DFT results

compound & space group & system & method & remark & result & expt. \\
\hline
Rb4SrI6 & R-3c & (21-31) surface & r2SCAN+rVV10 & perhaps lowered by a distortion & surface energy per unit area 0.23 J/m^2 & - \\
LaYS₃ & P2₁/m, no. 11 & - & DFT (r2SCAN) & - & modulus of rigidity (G) 37 GPa; E 96 GPa & - \\
Sc4BiS2 & Cmcm & - & DFT (r2SCAN) & - & total magnetic moment per atom 0.00 μB/atom & - \\
CuZn₃InS₅ & P1, no. 1 & - & DFT (r2SCAN) & - & total magnetic moment per atom 0.00 μB/atom & - \\
IrSbSe₄ & C2/m, no. 12 & - & DFT (r2SCAN) & - & modulus of rigidity (G) 20 GPa; E 48 GPa & - \\
monoclinic Ga₂S₃ & - & (010) surface & r2SCAN+rVV10 & - & surface energy per unit area 0.59 J/m^2 & - \\
RbCuMnSe2 & I-4m2 & - & r2SCAN+rVV10 & - & modulus of rigidity (G) 21 GPa; E 53 GPa & - \\
RuRh16Pt7 & Cm & - & DFT (r2SCAN) & - & V/N 14.2 Å3/atom & - \\
Hf₃ZrN₂ & C2/m, no. 12 & - & DFT (r2SCAN) & - & surface energy γ of the lowest-energy face in its most stable termination at the nitrogen-rich limit 1.77 J/m^2; WF of the most easily formed facet in its most stable termination at the nitrogen-rich chemical potential limit 3.93 eV & - \\
SrBi₂ & P2₁/m, no. 11 & - & DFT (r2SCAN) & - & K_0 31 GPa & - \\
La₃Ga₅O₁₂ & Ia-3d, no. 230 & substitutional Pd on the Ga site & r2SCAN, against HSE06's band edges & - & position of the defect's donor level below E_CBM 2.25 eV; acceptor level above the VBM 3.39 eV; ionisation energy of the defect's deepest level with respect to the closer band edge 2.25 eV & - \\
GeSiS₄ & I-4, no. 82 & - & r2SCAN+rVV10 for the defects, against the other code's G0W0 band edges & - & p-type doping limit above the G0W0 VBM 0.71 eV; n-type pinning energy below the G0W0 conduction band minimum 0.32 eV & - \\
HgSO₄ & Pmn2₁, no. 31 & - & DFT (r2SCAN) & - & V/N 12.8 Å3/atom & volume 12.65 Å³/atom (diffraction) \\
CrSn15O32 & Fmmm & - & B3LYP & the magnetic order is undecided & total magnetic moment per atom 0.04 μB/atom & - \\
Cr₅N₆ & P6₃/mcm, no. 193 & C in an interstitial position & DFT (r2SCAN) & - & single-atom carbon binding energy in the host -2.69 eV; volume occupied by a single inserted C atom 12.2 Å^3; change in total magnetization of the cell upon insertion of one C atom 2 μB & - \\
HfSiO4 & I41/amd & - & hybrid DFT (HSE06) & - & high-frequency relative permittivity 3.53; frequency of the lowest Γ-point optical mode 150 cm^-1; maximum zone-center phonon frequency with LO-TO splitting 1118 cm^-1 & HfSiO4 (phase not stated): electronic permittivity 3.8 \\